Experimentally, GaP0.5As0.5 (alloy, F-43m) has a smallest direct gap of 2.04 eV (polycrystal, 1e+17 carriers per cm³, 300 K, electroreflectance). Within DFT-PBE, CuPt-ordered GaP₀.₅As₀.₅ (space group R3m, rhombohedral) (lattice fixed to that of Al₂PAs) is found to have a theoretical direct band gap of 0.799 eV. Measurements on unstrained FeSi (P213) find a smallest direct gap of 0.08 eV (single crystal, 4.2 K, infrared reflectivity and THz spectroscopy). ε-FeSi (space group P213) (+1% biaxial strain in the (111) plane) was studied in GW (G₀W₀@PBE) (remark: doubtful: the step to a band edge, which was taken from another method's bands, may not hold here), where its theoretical direct band gap equals 0.190 eV. K₂TaNbO₆ (space group R3m, rhombohedral) ((0001) biaxial strain, ε = -2.25%) was studied in hybrid DFT (HSE06), where its theoretical direct band gap equals 3.496 eV. cubic K₃Bi was studied in SCAN, where its theoretical direct band gap equals 0.582 eV. Experiment gives BAs (zinc blende, F-43m) a smallest direct gap of 4.12 eV (300 K, spectroscopic ellipsometry). Within GW (G₀W₀@PBEsol), w-BAs is found to have a theoretical direct band gap of 2.819 eV. Within HSE06@PBE, Ga₃Al₃P₄As₂ (space group Pmm2, orthorhombic) (ε_[010] = +1%, uniaxial) is found to have a theoretical direct band gap of 2.100 eV. Within rev-vdW-DF2, Cu₂AlGaO₄ (space group P3̄m1, trigonal) ((101̄0) biaxial strain, ε = -2.4%) is found to have a theoretical direct band gap of 2.209 eV. In experiments on BN (hexagonal (layered), P63/mmc), the smallest direct gap is 6.42 eV (film, 300 K, photocurrent excitation spectroscopy). BN (space group P-6m2) (+1% biaxial strain in the (0001) plane) was studied in hybrid DFT (HSE06), where its theoretical direct band gap equals 5.755 eV. A freestanding sheet of ordered PbS₀.₅Se₀.₅ was studied in DFT (r2SCAN), where its theoretical direct band gap equals 1.847 eV. Within hybrid DFT (HSE06), a sheet of CdCl2 (+0.8% biaxial strain in its plane) is found to have a theoretical direct band gap of 5.238 eV. Within GW (G₀W₀@PBE), ordered Ge₀.₅Si₀.₅C (space group P4̄m2, tetragonal) is found to have a theoretical direct band gap of 2.579 eV. Within DFT-PBE, Pb₂TiSnO₆ (space group I4mm, tetragonal) (at p = 3 GPa) (remark: doubtful: the cell's symmetry or starting geometry may have kept it from a lower structure) is found to have a theoretical direct band gap of 2.277 eV.